First-principles data

tetradymite-type Sb2SeTe2
functional: LDA
formation energy: -0.18 eV per atom

Sr2SnZrO6 (P4/mmm)
functional: PBEsol
formation energy: -2.85 eV per atom

InAl5P6 (Cm)
functional: PBEsol
remark: doubtful: it includes the strain energy of another functional's geometry
formation energy: -0.50 eV per atom

Sn2BiTaO6 (Pmm2)
functional: rVV10
formation energy: -1.83 eV per atom

LiCoHf2F11 (C2/m)
functional: PBE+U
formation energy: -3.71 eV per atom

Sr2HfRuO6 (I4/m)
functional: r2SCAN+rVV10
remark: doubtful: it includes the strain energy of another functional's geometry
formation energy: -2.97 eV per atom

Cs2TlBiF6 (Fm-3m)
functional: PBE
formation energy: -2.46 eV per atom

TaPtTe4 (P2/m)
functional: SCAN
remark: doubtful: it includes the strain energy of another functional's geometry
formation energy: -0.26 eV per atom

GeSi3O8 (Fmm2)
functional: r2SCAN
formation energy: -2.69 eV per atom

HfZrTiN3 (P3m1)
functional: r2SCAN
remark: doubtful: it includes the strain energy of another functional's geometry
formation energy: -1.96 eV per atom

GaAlNP (P3m1)
functional: PBE
formation energy: -0.44 eV per atom

Mo4S7Se (Cm)
functional: PBE
remark: doubtful: it includes the strain energy of another functional's geometry
formation energy: -0.86 eV per atom

orthorhombic nickel germanide (Pnma)
functional: LAK
remark: doubtful: it includes the strain energy of another functional's geometry
formation energy: -0.15 eV per atom

Mn2Fe3Pt4Ni3 (Amm2)
functional: rSCAN
remark: doubtful: it includes the strain energy of another functional's geometry
formation energy: -0.26 eV per atom

MoWS2Se2 (P3m1)
functional: r2SCAN+D3(BJ)
formation energy: -0.85 eV per atom

wurtzite beryllia
functional: MACE-MPA-0 (machine-learned potential)
formation energy: -2.88 eV per atom
experimental value: formation enthalpy -610.9 kJ/mol (hexagonal, 293 K)

MgZnTe2 (R3m)
functional: PBE
formation energy: -0.65 eV per atom

CoAu2InBi (P3m1)
functional: r2SCAN
remark: doubtful: it includes the strain energy of another functional's geometry
formation energy: 0.14 eV per atom

CuGeO2 (P4/nmm)
functional: LDA
remark: doubtful: it includes the strain energy of another functional's geometry
formation energy: -0.88 eV per atom

Mg2SnSiN4 (I-4)
functional: SevenNet-0 (machine-learned potential)
formation energy: -0.77 eV per atom

Ag5CuSn2 (Pmm2)
functional: PET-OMAD-S (machine-learned potential)
formation energy: -0.01 eV per atom

Mg2ScTa (Pmm2)
functional: PBE
remark: doubtful: it includes the strain energy of another functional's geometry
formation energy: 0.26 eV per atom

NaSb (P21/c)
functional: PBEsol+D3(BJ)
remark: doubtful: it includes the strain energy of another functional's geometry
formation energy: -0.29 eV per atom
experimental value: formation enthalpy -66.11 kJ/mol (selected value of Hultgren et al.)

SnSi2O6 (C222)
functional: PBEsol
formation energy: -2.31 eV per atom

TaZr2C2N (P3m1)
functional: LDA
remark: doubtful: it includes the strain energy of another functional's geometry
formation energy: -1.22 eV per atom

GeBiSbTe4 (I-4m2)
functional: PBE
formation energy: -0.03 eV per atom

ordered Sn0.1Si0.9 (I-4m2)
functional: LDA
remark: doubtful: it includes the strain energy of another functional's geometry
formation energy: 0.06 eV per atom

ZrTaSi4 (Amm2)
functional: PBE
remark: doubtful: it includes the strain energy of another functional's geometry
formation energy: -0.45 eV per atom

Li2BaMgP2O8 (P-3m1)
functional: LDA
remark: doubtful: it includes the strain energy of another functional's geometry
formation energy: -2.83 eV per atom

YPtSb (yttrium platinum antimonide) (F-43m)
functional: SevenNet-l3i5 (machine-learned potential)
formation energy: -1.23 eV per atom

GeSc3SbSe7 (P3m1)
functional: rev-vdW-DF2
formation energy: -1.15 eV per atom

Sn2SbNbO6 (Amm2)
functional: PBEsol
formation energy: -1.69 eV per atom